Computed values

Formula	Space group	Case	Method	Remark	Volume [Å³ per atom]	expt.
double perovskite Ba<sub>2</sub>ZnMoO<sub>6</sub>	-	-	PBEsol	-	13.1	-
stishovite (silica)	-	-	BKS (force field)	-	7.6	volume 7.75 Å³/atom (diffraction)
Nb<sub>2</sub>AlC MAX phase	P6<sub>3</sub>/mmc	-	r²SCAN	-	14.5	-
diplatinum silicide	I4/mmm	under 3 GPa	SevenNet-l3i5 (machine-learned potential)	doubtful: this method may have relaxed the cell to another structure than the given one	15.6	Pt2Si (I4/mmm) at ambient pressure: volume 15.49 Å³/atom (diffraction)
NaLi<sub>3</sub>O<sub>2</sub>	Pn-3m	-	PET-OMAD-S (machine-learned potential)	-	9.9	-
hcp scandium	P6<sub>3</sub>/mmc	-	PBE	-	24.6	volume 24.81 Å³/atom (diffraction)
Ge<sub>3</sub>Si	P-4m2	-	vdW-DF-cx	-	22.6	-
bismuth oxyselenide	I4/mmm	+2.25% (001) biaxial strain	PET-OMAD-S (machine-learned potential)	-	18.8	unstrained Bi2O2Se (I4/mmm): volume 18.49 Å³/atom (diffraction)
B<sub>2</sub>NP	P3m1	+0.75% (0001) biaxial strain	GFN1-xTB (tight binding)	-	9.1	-
pyrite-type RhSe2	Pa-3	-	PBE	-	18.8	volume 17.84 Å³/atom (diffraction)
cesium tellurium iodide	Fm-3m	under 0.5 GPa	LDA	-	40.5	-
CuAgAl<sub>2</sub>S<sub>4</sub>	I-4	-	LDA	-	18.8	-
GeSiC2	R3m	-	SevenNet-l3i5 (machine-learned potential)	-	12.0	-
3C-SiC	F-43m	-1.2% biaxial strain in the (001) plane	LDA	-	10.0	unstrained SiC (F-43m): volume 10.35 Å³/atom (diffraction)
BAl<sub>2</sub>As<sub>3</sub>	I-4m2	-	PBE+D3(BJ)	-	19.6	-
MgZn2O3	I-4m2	-	rigid-ion Morse (force field)	-	11.8	-
zinc-blende InSb	F-43m	-	PBE	-	36.4	volume 34.12 Å³/atom (diffraction)
MgNi2Sb	Fm-3m	-	LDA	-	13.6	volume 13.84 Å³/atom (diffraction)
AuCu3-type ScIn<sub>3</sub>	Pm-3m	-	PBEsol	-	22.1	volume 22.18 Å³/atom (diffraction)
Ti<sub>2</sub>HfC<sub>3</sub>	I4/mmm	-	LDA	-	10.5	-
sphalerite zinc selenide	-	uniaxially strained by -2% along [001]	PBEsol	-	22.3	unstrained ZnSe (F-43m): volume 22.76 Å³/atom (diffraction)
cristobalite-type BPO4	I-4	at 4.5 GPa	PBEsol	-	9.9	BPO4 (I-4) at ambient pressure: volume 10.38 Å³/atom (diffraction)
Mg2GeO4	Fd-3m	+2.25% biaxial strain in the (001) plane	rigid-ion Morse (force field)	-	10.6	unstrained Mg2GeO4 (Fd-3m): volume 10.01 Å³/atom (diffraction)
rock-salt TiC	Fm-3m	-0.5% uniaxial strain along [111]	r²SCAN	-	10.1	unstrained TiC (Fm-3m): volume 10.13 Å³/atom (diffraction)